Task: estimate the HSE06 hybrid DFT result for a (010) slab of monoclinic NbVO5 in #11 (7.4 Å slab).
Answer: calculated minimum vertical band gap 3.632 eV

Task: estimate the HSE06 hybrid DFT result for the (100) surface of Sr2Zn3As2O2 in I4/mmm (8.1 Å film).
Answer: calculated minimum vertical band gap 1.185 eV

Task: estimate the HSE06 hybrid DFT result for a (001) slab of monoclinic CaSe2O5 in #15 (13.4 Å slab).
Answer: calculated minimum vertical band gap 4.975 eV

Q: What does HSE06 hybrid DFT give for ilmenite-type SnTiO3?
A: The calculated minimum vertical band gap is 2.311 eV.

Task: estimate the r2SCAN+D3(BJ) result for an ultrathin sheet of monoclinic Bi2SSeI2 in #6 (1 monolayer).
Answer: calculated minimum vertical band gap 2.425 eV

Task: estimate the HSE06 hybrid DFT result for orthorhombic Ba2HgSb2 in #36.
Answer: calculated minimum vertical band gap 0.517 eV

Q: What does HSE06 hybrid DFT give for trigonal CdZn2S2Te in #156?
A: The calculated minimum vertical band gap is 1.167 eV and the hole effective mass (harmonic mean over directions) is 0.302 m_e.

Task: estimate the r2SCAN meta-GGA result for a (11-20) slab of rhombohedral B5PAs3Sb in #160 (3.4 Å slab).
Answer: calculated minimum vertical band gap 1.690 eV

Task: estimate the HSE06 hybrid DFT result for the (100) surface of Ga5As2Sb3 in I-4m2 (8.4 Å film).
Answer: calculated minimum vertical band gap 1.082 eV

Task: estimate the HSE12 result for the (110) surface of CaBiO2I in Cmcm (15.7 Å film).
Answer: calculated minimum vertical band gap 4.319 eV

Q: What does HISS give for a (010) slab of monoclinic Ba2BiNbO6 in #12 (12.0 Å slab)?
A: The calculated minimum vertical band gap is 4.130 eV.
In experiments on Ba2BiNbO6 (double perovskite, R-3), the smallest direct gap is 3.24 eV (film, UV-vis transmission and reflection).

Q: What does HSE06 hybrid DFT give for a (110) slab of tetragonal RbK2H2F in #139 (11.2 Å slab)?
A: The calculated minimum vertical band gap is 3.762 eV.